Simulation summary

monoclinic SrTiP2O8 (C2/m) by r2SCAN+D3(BJ) → E_form -3.0 eV/atom
CrB-type YGe (Cmcm) by HSE06 hybrid DFT → mean atomic volume 23 Å3/atom
CsGeSbCl6 (P312) by DFT (PBEsol) → bulk elastic modulus 14 GPa
antifluorite Na2O by r2SCAN meta-GGA → mean atomic volume 14 Å3/atom; vs experiment: volume 14.25 Å³/atom (diffraction)
rhombohedral silver calcium antimonide (Ag4CaSb2) (R-3m) by HSE06 hybrid DFT → electronic density of states near the Fermi level (within about 0.2 eV) 0.101 states/eV per atom
tetragonal Hf2TiNi intermetallic (P4mm) by WC (remark: doubtful: it includes the strain energy of another functional's geometry) → E_form -0.2 eV/atom
tetragonal rubidium sodium cadmium telluride (RbNaCdTe2) (I-4m2) by DFT (PBEsol) → mean atomic volume 34 Å3/atom
tetragonal CaPdAl6 intermetallic (P4/mmm), -0.8% biaxial strain in the (001) plane by MACE-MPA-0 (machine-learned potential) → minimum optical phonon frequency ω_min at the Γ point (imaginary modes negative) 94.17 cm-1
Pb3ZnSe2Te2 (R-3m) by HSE06 hybrid DFT → E_form -0.4 eV/atom
trigonal strontium molybdenum fluoride (SrMoF6) (P312), -0.8% biaxial strain in the (11-20) plane by r2SCAN meta-GGA → minimum optical phonon frequency ω_min at the Γ point (imaginary modes negative) -119.3 cm-1
tetragonal CrNi intermetallic (P4/mmm) by HISS → calculated band-gap energy 0.0 eV
tetragonal Ta3TiRh2 intermetallic (P4mm) by PET-OMat-S (machine-learned potential) (remark: doubtful: the cell is unstable against strain in DFT) → single-crystal elastic constant C11 193.5 GPa, single-crystal elastic constant C12 232.6 GPa, single-crystal elastic constant C13 162.9 GPa, single-crystal elastic constant C33 225.2 GPa, single-crystal elastic constant C44 78.76 GPa
Cu2Ga2STe3 (C2), +1.8% shear strain between [100] and [010] by PET-OMat-S+D3(BJ) (machine-learned potential) → minimum optical phonon frequency ω_min at the Γ point (imaginary modes negative) 52.09 cm-1
Sc2BiAs (R-3m) by DFT (PBEsol) → bulk elastic modulus 78 GPa
orthorhombic TiPd5 intermetallic (Cmmm) by DFT (PBEsol) → electronic density of states near the Fermi level (within about 0.2 eV) 0.579 states/eV per atom, polycrystalline shear modulus in the Voigt-Reuss-Hill approximation 78.35 GPa, Young's modulus (Voigt–Reuss–Hill average) 208.3 GPa, VRH Poisson's ratio 0.329, aggregate compressional wave velocity VP 5.273 km s⁻¹, polycrystalline shear wave velocity 2.661 km s⁻¹
trigonal In4NAs3 (P3m1), at 4.5 GPa by r2SCAN+SOC → electronic density of states near the Fermi level (within about 0.2 eV) 0.064 states/eV per atom
orthorhombic hafnium tin oxide (HfSnO4) (Cmmm), -0.5% biaxial strain in the (001) plane by DD-r2SCANH → calculated min. direct gap 5.097 eV
D019 Fe3Ga, +1.6% uniaxial strain along [0001], other dimensions held by r2SCAN+SOC → electronic density of states near the Fermi level (within about 0.2 eV) 0.542 states/eV per atom, maximum local spin moment 2.520 μ_B, maximum absolute site-resolved orbital moment m_orb 0.045 μ_B; vs experiment: unstrained Fe3Ga (Fm-3m): ordered moment 1.7 μB (for Fe)
chalcopyrite CuInTe2 by HSE06 hybrid DFT → calculated min. direct gap 1.030 eV; vs experiment: band gap 0.97 eV (single crystal, 300 K, direct, n-type, In-annealed, optical absorption)
Ta5Rh (P4/mmm), -2% biaxial strain in the (001) plane by HSE06 hybrid DFT (remark: without LO-TO splitting) → highest-frequency Γ mode without LO–TO splitting 198 cm-1
rhombohedral cadmium beryllium telluride (Cd4BeTe5) (R3m) by MACE-MPA-0+D3(BJ) (machine-learned potential) → polycrystalline shear modulus in the Voigt-Reuss-Hill approximation 11.80 GPa, Young's modulus (Voigt–Reuss–Hill average) 32.47 GPa, single-crystal elastic constant C11 61.13 GPa, single-crystal elastic constant C12 33.61 GPa, single-crystal elastic constant C13 31.18 GPa, single-crystal elastic constant C33 81.49 GPa
LaTiSi3 (P63/mmc) by v2-sregTM (remark: doubtful) → electronic density of states near the Fermi level (within about 0.2 eV) 0.268 states/eV per atom
orthorhombic silver rhodium fluoride (AgRhF4) (Cmmm) by r2SCAN+D3(BJ) → E_form -1.5 eV/atom
rhombohedral platinum carbide (Pt3C) (R-3c) by HSE06 hybrid DFT → E_form 0.3 eV/atom
tetragonal RhCu2In intermetallic (P4/mmm), +1.2% uniaxial strain along [001] by SevenNet-l3i5 (machine-learned potential) → minimum optical phonon frequency ω_min at the Γ point (imaginary modes negative) 105.5 cm-1
tetragonal lithium gallium sulfide (LiGaS2) (I-42d) by HSE06 hybrid DFT (remark: doubtful: two programs disagree under PBEsol) → mean atomic volume 20 Å3/atom; vs experiment: LiGaS2 (Pna21): volume 19.90 Å³/atom (diffraction)
orthorhombic YSF (Pnma) by r2SCAN meta-GGA → mean atomic volume 21 Å3/atom; vs experiment: YSF (P63/mmc): volume 19.88 Å³/atom (diffraction)
triclinic Sn2S3Se (P-1), -0.8% biaxial strain in the (100) plane by PBE0 → calculated band-gap energy 2.3 eV
monoclinic magnesium lead sulfide (MgPb3S4) (C2/m) by LC-ωPBE → mean atomic volume 24 Å3/atom
orthorhombic lanthanum gold zinc silicide (LaAuZn2Si) (Imm2), on the lattice of LaAuZn2Ge by PBEsol+SOC → calculated band-gap energy 0.0 eV
Cd6S4SeTe (P3m1) by GW (G₀W₀@HSE06) → calculated band-gap energy 0.9 eV
rhombohedral LaNi2Ga intermetallic (R-3m) by DFT (PBEsol) → mean atomic volume 18 Å3/atom